| compound | space group | case | method | remark | result | experiment |
|---|---|---|---|---|---|---|
| FeAuSb4 | P21/c | (010) surface, 12.8 Å film | MS0 | doubtful: it includes the strain energy of another functional's geometry | surface energy γ 0.63 J/m² | - |
| Ga<sub>6</sub>PdRu<sub>5</sub> | Immm | - | r2SCAN | - | cell volume per atom 13.6 Å³/atom | - |
| IrCeGe<sub>3</sub> | I4mm | - | optPBE-vdW | - | maximum atom-resolved spin moment 0.676 μB | ordered moment = 0.62 μB (for Ce, 1.5 K, powder neutron diffraction) |
| Hf5Ta2C7 | P-1 | - | HSE12s | - | DOS near E<sub>F</sub> (about ±0.4 eV) 0.157 states/eV per atom | - |
| InCu<sub>3</sub>Se<sub>4</sub> | I-42m | (100)-oriented surface, 14.0 Å thick | HISS | - | DOS near E<sub>F</sub> (about ±0.2 eV) 0.454 states/eV per atom | - |
| Zn<sub>3</sub>Ni<sub>2</sub>Pd<sub>2</sub> | R-3m | (10-11)-oriented surface, 10.5 Å thick | r²SCAN+rVV10 | - | DOS near E<sub>F</sub> (about ±0.2 eV) 0.473 states/eV per atom | - |
| AlInAsSb | Pmmn | (100)-oriented surface, 12.5 Å thick | LDA | doubtful | DOS near E<sub>F</sub> (about ±0.2 eV) 0.346 states/eV per atom | - |
| AgCo<sub>3</sub> | P-6m2 | - | PBEsol | - | lattice parameter a 2.580 Å; c-axis lattice parameter 8.380 Å; crystal density 9.787 g/cc; average nearest-neighbour interatomic distance 2.449 Å; shortest interatomic distance 2.405 Å | - |
| Ge<sub>3</sub>Si | R3m | In-on-Ge substitution (site 4 of 12), 1-in-36 replacement | HSE06 | doubtful: it includes the strain energy of another functional's geometry | substitution energy 1.14 eV | - |
| CuPd<sub>2</sub>Fe | P4/mmm | - | optPBE-vdW | doubtful: it includes the strain energy of another functional's geometry | formation enthalpy -0.08 eV per atom | - |
| Nb5Mn4Ru | P4/mmm | - | r2SCAN | - | bulk modulus 236 GPa | - |
| GaZn<sub>2</sub>Pt<sub>3</sub>Zr<sub>3</sub> | Amm2 | - | SG4 | doubtful: it includes the strain energy of another functional's geometry | formation enthalpy -0.88 eV per atom | - |
| Sn<sub>4</sub>Ni<sub>3</sub>PdSr<sub>2</sub> | P-4m2 | neutral Sn vacancy defect (site 2 of 3), pure-element reservoirs, 30-atom supercell | r2SCAN | - | E<sub>f</sub> 2.16 eV | - |
| Zn<sub>8</sub>Ag<sub>2</sub>Ir | Immm | - | PET-MAD-S 1.6 (machine-learned potential) | - | formation enthalpy -0.11 eV per atom | - |
| Bi<sub>2</sub>Mg | C2/m | (001)-oriented surface, 8.6 Å thick | PBEsol | - | average nearest-neighbour interatomic distance 3.069 Å; film thickness t from the outermost nuclear positions 6.302 Å; shortest interatomic distance 3.037 Å | - |
| TaNb2Mo5 | I4/mmm | Zr substituting for Nb, 1 in 8 | PET-MAD-S 1.6 (machine-learned potential) | - | substitution energy 0.30 eV | - |
| ZnIrZr<sub>2</sub> | P2<sub>1</sub>/m | (100)-oriented surface, 10.1 Å thick | SG4 | - | DOS near E<sub>F</sub> (about ±0.2 eV) 0.814 states/eV per atom | - |
| C2N2H5Cl | Cmc21 | sheet, 3 layers | TASK | - | conduction-band effective mass 3.10 m_e | - |
| Cd<sub>4</sub>SSe<sub>2</sub>Te | I-42m | - | r2SCAN | - | conduction-band effective mass 0.10 m_e | - |
| Cd<sub>2</sub>Fe<sub>7</sub>MnTa<sub>2</sub> | Pm | - | r2SCAN | - | DOS near E<sub>F</sub> (about ±0.4 eV) 0.695 states/eV per atom; spin polarisation in the vicinity of the Fermi level -14.07 %; maximum atom-resolved spin moment 2.204 μB | - |
| Se<sub>3</sub>S<sub>5</sub> | P1 | - | r²SCAN+D3(BJ) | - | conduction-band effective mass 0.36 m_e | - |
| Sn<sub>2</sub>Ca<sub>6</sub>NS | Fm-3m | - | r2SCAN | - | lattice parameter a 10.18 Å | - |
| RuSrSb<sub>2</sub> | P4/nmm | (100)-oriented surface, 10.9 Å thick | r²SCAN+D3(BJ)-ATM | - | WF 3.97 eV | - |
| Zr2CuAs4 | P-4m2 | - | AM05 | - | DOS near E<sub>F</sub> (about ±0.4 eV) 0.276 states/eV per atom | - |